Computed values

Q: What does PBE give for a neutral P self-interstitial in ordered In$_{0.5}$Ga$_{0.5}$P [P3m1] (supercell size: 36 atoms)?
A: The largest atomic shift in the host crystal is 1.197 Å.

Q: What does LDA give for a (10$\bar{1}$0)-oriented Co$_{2}$NiSi$_{6}$ surface [P$\bar{3}$m1] (9.8 Å thick film) (remark: doubtful: it includes the strain energy of another functional's geometry)?
A: The surface energy per unit area is 2.34 J m⁻².

Task: estimate the PBEsol result for Lu substituting for Yb in alpha-YbH$_{2}$ (on 1 of 16 sublattice sites).
Answer: substitution energy E$_{sub}$ 0.55 eV

Task: estimate the MACE-MPA-0 (machine-learned potential) result for a neutral vacancy on the Hg sublattice (next to 3 S and 1 Se) in Hg$_{2}$Zn$_{3}$S$_{2}$Se$_{3}$ [Cm] (30-atom host supercell, chemical potentials taken from the elemental phases).
Answer: E$_{f}$ 1.45 eV

Q: What does PBEsol give for a (001)-oriented rock salt PbSe surface [Fm$\bar{3}$m] (15.5 Å thick film)?
A: The ionization potential is 4.42 eV.

Q: What does PBEsol give for a (100)-oriented B27 TiSi surface (12.9 Å thick film)?
A: The mean density of states in a window of roughly ±0.2 eV centred on E$_{F}$ is 0.532 states/eV per atom.

Task: estimate the SevenNet-0 (machine-learned potential) result for a neutral Si interstitial in Ge4Si [Imma] (30-atom cell, Si-rich).
Answer: E$_{f}$ 2.24 eV

Q: What does PBEsol give for ordered InP$_{0.75}$Sb$_{0.25}$ [I$\bar{4}$2m]?
A: The volume per atom is 27.5 Å³ per atom.

Task: estimate the PBEsol result for a (11$\bar{2}$0)-oriented Ga$_{2}$Al$_{3}$As$_{4}$Sb surface [R3m] (4.1 Å thick film).
Answer: CBM depth below vacuum 3.75 eV

Task: estimate the r2SCAN result for Ti$_{2}$HfCN$_{2}$ [Imm2].
Answer: a 3.102 Å, b 4.360 Å, unit cell dimension c 9.322 Å, calculated density 8.278 g/cm^3, ⟨d$_{NN}$⟩ 2.150 Å and min. internuclear distance 2.123 Å

Task: estimate the HSE03 result for a neutral In-on-Sc antisite in ordered Sc$_{0.25}$In$_{0.75}$N [P4/mmm] (-3% biaxial strain in the (001) plane, 32-atom supercell).
Answer: theoretical max. energy gap near E$_{F}$ 1.176 eV and theoretical energy of the lowest unoccupied state relative to the highest occupied state 1.176 eV

Q: What does PBEsol give for a (010)-oriented Y$_{2}$GaAlN$_{4}$ surface [Cm] (3.5 Å thick film)?
A: The ionization potential is 3.82 eV.

Task: estimate the PET-MAD-S 1.6 (machine-learned potential) result for a neutral In-on-Cl antisite in Pd3In2PCl [R3m] (28-atom cell, from the pure elements).
Answer: E$_{f}$ 1.29 eV

Task: estimate the PBE result for NaBiF4(11-20) surface [R-3m] (8.0 Å film) (remark: doubtful: it includes the strain energy of another functional's geometry).
Answer: surface energy per unit area 0.26 J m⁻²

Q: What does PBE give for a neutral Si-on-Ni antisite in PtNiSi [I$\bar{4}$m2] (supercell size: 24 atoms)?
A: The mean density of states in a window of roughly ±0.4 eV centred on E$_{F}$ is 0.502 states/eV per atom.

Task: estimate the r2SCAN result for Ga substituting for Si in SrAlSi [P$\bar{6}$m2] (on 1 of 8 sublattice sites).
Answer: substitution energy E$_{sub}$ -0.14 eV

Task: estimate the HSE06@PBE result for a neutral Ge-on-Mg antisite (site 2 of 2) in Mg$_{2}$GeSiN$_{4}$ [Pc] (supercell size: 32 atoms).
Answer: theoretical max. energy gap near E$_{F}$ 2.668 eV and theoretical energy of the lowest unoccupied state relative to the highest occupied state 2.668 eV

Task: estimate the PBE result for YNb6Sn6 [P6/mmm].
Answer: volume per atom 21.5 Å³ per atom
Experiment gives YNb6Sn6 (P6/mmm) a volume of 20.92 Å³/atom (293 K, diffraction).

Task: estimate the PBEsol result for a (100)-oriented MnP-type WP surface (8.5 Å thick film) (remark: doubtful: it includes the strain energy of another functional's geometry).
Answer: surface energy per unit area 2.51 J m⁻²

Q: What does PET-OMAD-S (machine-learned potential) give for SnPbSeS [I$\bar{4}$m2]?
A: The highest Γ-point phonon frequency of the simulation cell is 197.8 cm^-1.

Q: What does PBEsol give for PdPtSe2S2 [P-1]?
A: The electron effective mass is 0.55 m0.

Task: estimate the optB86b-vdW result for ReWMo2P4I4 [Pm].
Answer: volume per atom 22.0 Å³ per atom

Task: estimate the LDA result for Al substituting for Sn (4-fold site) in Sn$_{2}$Si$_{3}$C$_{2}$Ge$_{3}$ [Cm] (on 1 of 6 sublattice sites).
Answer: mean density of states in a window of roughly ±0.4 eV centred on E$_{F}$ 0.178 states/eV per atom

Q: What does PBEsol give for a neutral Ge-on-C antisite (site 2 of 2) in ordered Ge$_{0.5}$Si$_{4.5}$C [Pm] (supercell size: 24 atoms)?
A: The average outward displacement of the defect's nearest neighbors is 0.299 Å and the largest atomic shift in the host crystal is 0.330 Å.